crystal; space group; system; functional; remark; result; experimental value
PdPt2Y; Cmmm; -; HSE06 hybrid DFT; -; volume 17.1 A^3/atom; -
HfAu; P4/nmm; -; DFT (PBEsol); without LO-TO splitting; highest Γ-point phonon frequency 162 cm^-1; -
GaCuNi2; P4/mmm; -; LDA (VWN); doubtful; Fermi velocity averaged over the Fermi surface 3.816 10⁵ m/s; -
orthorhombic tridymite (silica); C2221; (001) plane strained biaxially by -1%; DFT (PBEsol); -; volume 15.0 A^3/atom; unstrained SiO2 (C2221): volume 15.08 Å³/atom (diffraction)
SbInO3; R3c; -; BEEF-vdW; -; enthalpy of formation -1.44 eV per atom; -
YHfGe; P4/nmm; -; r2SCAN+SOC; -; D(E) averaged from about 0.2 eV below to about 0.2 eV above EF 0.658 states/eV per atom; -
Mg2Nb2O7; C2/m; -; DFT-LDA; -; enthalpy of formation -2.94 eV per atom; -
Cu2GeSSe2; Cmc21; (010) plane strained biaxially by -1.2%; vdW-DF-C09; doubtful: the gap is so narrow that the bands may be crossed or inverted; calculated bandgap energy 0.08 eV; -
2H-tungsten ditelluride; P63/mmc; uniaxial strain ε = +2% along [0001]; r2SCAN+rVV10; -; "lowest optical phonon frequency at Γ (imaginary shown as negative) 18.39 cm^-1; lattice thermal conductivity at 300 K, averaged over x, y and z 17.12 W/m-K; lattice contribution to the thermal conductivity normal to the c axis at 300 K 25.05 W/m-K; c-axis κ_lat at 300 K 1.267 W/m-K; average lattice thermal conductivity of the isotopically pure crystal at 300 K 17.64 W/m-K"; -
OsB2; P63/mmc; -; PET-OMAD-S (machine-learned potential); -; bulk modulus B0 304 GPa; OsB2 (Pmmn): bulk modulus 343 GPa (equation of state)
ordered Al0.5In0.5P0.75As0.25; P3m1; -; r2SCAN meta-GGA; -; calculated smallest direct gap 1.840 eV; -
BaSrMg4; F-43m; -; DFT-LDA; -; D(E) averaged from about 0.2 eV below to about 0.2 eV above EF 0.891 states/eV per atom; -
Ni3Co2Ti3; P-62m; -; DFT (PBEsol); -; "stiffness matrix element C33 247.2 GPa; stiffness matrix element C44 71.67 GPa; Poisson's ratio (Hill) 0.344; polycrystalline longitudinal sound velocity 6.132 km/s; transverse acoustic velocity vT in polycrystalline form 2.990 km/s; θD^el 432.5 K"; -
Sn3In5Ni4; P-43m; -; DFT-LDA; -; bulk modulus B0 105 GPa; -
AlAuNb; P63/mmc; -; SevenNet-l3i5 (machine-learned potential); -; bulk modulus B0 171 GPa; -
orthorhombic barium disilicide; -; uniaxial strain ε = +1% along [001]; DFT (PBEsol); doubtful; "average high-frequency dielectric constant 13.93; polarization-averaged long-wavelength refractive index 3.732"; -